First-principles data

When MnB2 (P6/mmm) is measured, the ordered moment is 2.6 μB (powder, for Mn, neutron diffraction). With GGA-PBEsol, we obtain for AlB2-type manganese diboride in No. 191 a density of states within about 0.4 eV of the Fermi energy of 0.271 states/eV per atom and a largest local spin magnetic moment μ_spin of 2.130 Bohr magnetons. Calculations on W3GaC2 in P63/mmc (at 12 GPa) with r²SCAN yield a density of states within about 0.4 eV of the Fermi energy of 0.569 states/eV per atom.